cesium rubidium bismuth fluoride (CsRb₂BiF₆) (space group R3, no. 146), -0.5% biaxial strain in the (0001) plane | HSEsol | calculated band gap: 6.19 eV
cadmium telluride (CdTe), +2.25% shear strain between [001] and [110] | SCAN | energy relative to the unstrained cell: 0.940 meV/atom | shear stress: 0.451 GPa
intermetallic SrNiAuZn (space group R3m, no. 160), on the lattice of SrNiCuZn | MACE-MPA-0 (machine-learned potential) | lowest optical phonon at the zone centre (negative if imaginary): 78.11 cm⁻¹
Mg3Hg2SSe4 (space group R3m) | BEEF-vdW (remark: doubtful: the gap is so narrow that the bands may be inverted) | hole mass (harmonic mean over directions): 0.137 m_e
intermetallic TiRhAg₂Al₈ (space group P422, no. 89) | PET-OMat-S (machine-learned potential) (remark: without LO-TO splitting) | highest zone-center phonon frequency: 323 cm-1
intermetallic NbZn₂ (space group I4/mmm, no. 139) | DFT (PBEsol) | bulk modulus: 140 GPa
In₂Al₃N₂Sb₃ (space group R3m, no. 160) | r2SCAN meta-GGA | calculated band gap: 0.00 eV
silver copper indium telluride (AgCuIn₂Te₄) (space group I4̄, no. 82), at 3 GPa | PET-OMat-S+D3(BJ) (machine-learned potential) | lowest optical phonon at the zone centre (negative if imaginary): 17.86 cm⁻¹
Cs4TlCl5 (space group I4), +1.2% uniaxial strain along [100] | r²SCAN+SOC | volume: 41.2 Å³/atom
Hf₂ZrSnSe₄S₄ (space group C2/m, no. 12) | rev-vdW-DF2 (remark: doubtful: it includes the strain energy of another functional's geometry) | formation energy: -1.21 eV/atom
ZnSiN2 (space group R-3m) | DFT (PBEsol) | static dielectric constant: 42.8
scandium yttrium aluminum nitride (Sc₂YAl₂N₅) (space group R3m, no. 160), +1.5% biaxial strain in the (0001) plane | r2SCAN meta-GGA | lowest optical phonon at the zone centre (negative if imaginary): 111.3 cm⁻¹
orthorhombic AgCNS (space group Pnnm) | DFT (PBEsol) | volume: 19.8 Å³/atom; vs expt.: volume 20.16 Å³/atom (diffraction)
In₂Ga₂NSb₃ (space group P3m1, no. 156) | HSE06 hybrid DFT | volume: 26.7 Å³/atom
Mg₂Cd₂HgSeTe₄ (space group Cm, no. 8), -1% biaxial strain in the (010) plane | DSH | calculated band gap: 2.00 eV
intermetallic Zr₂CuZn (space group P4/mmm, no. 123) | HSE06 hybrid DFT | volume: 18.0 Å³/atom
aluminum tantalum oxide (AlTaO₄) (space group P2/c, no. 13), on the lattice of AlVO4 | DFT (PBEsol) | static dielectric constant: 18.6
tantalum sulfide (Ta₃S₂) (space group I4/mmm, no. 139) | rVV10 | formation energy: -0.66 eV/atom
cesium rubidium calcium antimonide (CsRbCa₂Sb₂) (space group P4mm, no. 99) | DFT (PBEsol) | shear modulus (Hill average): 9.33 GPa | Young's modulus (Hill average): 24.02 GPa | elastic constant C11: 38.06 GPa | elastic constant C12: 5.58 GPa | elastic constant C13: 13.14 GPa
Hg4Zn2S3Se3 (space group P3m1), -2.25% biaxial strain in the (0001) plane | PET-OMAD-S (machine-learned potential) | volume: 24.1 Å³/atom
intermetallic TaRu₂RhAl₂ (space group P4mm, no. 99) | SOGGA | volume: 14.0 Å³/atom
Sn2Si2Ge (space group R3m), -1.6% uniaxial strain along [0001] | PET-OMat-S (machine-learned potential) (remark: without LO-TO splitting) | highest zone-center phonon frequency: 381 cm-1
Cs2S (space group Fm-3m) | PET-OMat-S+D3(BJ) (machine-learned potential) | volume: 44.4 Å³/atom; vs expt.: Cs2S (Pnma): volume 39.93 Å³/atom (diffraction)
In₄Al₂P₃Sb₃ (space group P3m1, no. 156), -1.6% uniaxial strain along [11-20] | r²SCAN+D3(BJ) | calculated band gap: 0.00 eV